GaIn₂N₃ (space group #156) was studied in DFT-PBE, where its calculated electronic band gap equals 0.00 eV.
Within HSE06@PBE, CsAgO (space group #139) (input structure in space group I4/mmm) is found to have a calculated electronic band gap of 2.96 eV.
beta-quartz SiO₂ was studied in DFT-PBEsol, where its calculated direct gap Eg,dir equals 5.718 eV. In the lab, SiO2 (P42/mnm) shows an optical gap of 8.75 eV (single crystal, 290 K, optical absorption threshold).
Within DFT-PBEsol, ordered Ge₀.₅Si₀.₅O₂ (space group #65) (ε_biax = +1.6% in the (001) plane) is found to have a strain energy of 5.317 meV per atom and a ⟨σ∥⟩ (tension positive) of 6.407 GPa.
Within DFT-PBE, NiGe (space group #216) is found to have a DOS within ~0.2 eV of EF of 0.523 states/eV per atom and a Fermi-surface average of vF of 7.873 10⁵ m/s.
Within DFT-PBEsol, MgCdSnGeO₆ (space group #146) (uniaxial [11̄00] strain of -2%) is found to have a volume of 10.9 A^3/atom.
ordered AlP₀.₅As₀.₅ (space group #8) was studied in DFT-PBE (remark: doubtful), where its me* equals 0.33 m0.
Within SevenNet-l3i5 (machine-learned potential), NiVAsO6 (space group Cc) is found to have a volume of 13.5 A^3/atom.
WMoSeTe₃ (space group #156) ((0001) biaxial strain, ε∥ = +1%, ε⊥ = 0) was studied in rev-vdW-DF2, where its me* equals 0.81 m0.
Within DFT-r2SCAN, TaNbN2 (space group C2/m) (at 1.5 GPa) is found to have a length of lattice vector a of 10.34 angstrom, a unit cell dimension b of 3.091 angstrom, a c-axis lattice parameter of 5.451 angstrom, a density of 11.64 g/cm³, an average distance from each atom to its closest neighbor of 2.139 angstrom and a shortest Ta–neighbor distance in the first coordination shell of 2.065 angstrom.
Within DFT-PBE, Li₂SiO₃ (space group #36) is found to have a calculated electronic band gap of 5.54 eV.
TiSiC₂ (space group #156) (ε_biax = +1% in the (0001) plane) was studied in DFT (LDA), where its volume equals 11.5 A^3/atom.